Simulation summary

- face-centered cubic ruthenium metal: DFT (PBE) volume per atom 13.8 A^3/atom; vs experimental value: Ru (P63/mmc): volume = 13.55 Å³/atom (diffraction)